DFT results

| Formula | Symmetry | Case | Functional | Result | expt. |
|---|---|---|---|---|---|
| Al2In4NSb5 | Pm, #6 | - | r2SCAN | ΔH_f -0.08 eV/atom | - |
| 2H-GaS | - | uniaxially strained by -0.75% along [0001] | r2SCAN50 | calculated E_g^dir 5.221 eV | unstrained GaS (P63/mmc): smallest direct gap = 2.92 eV (modulated reflectance at room temperature) |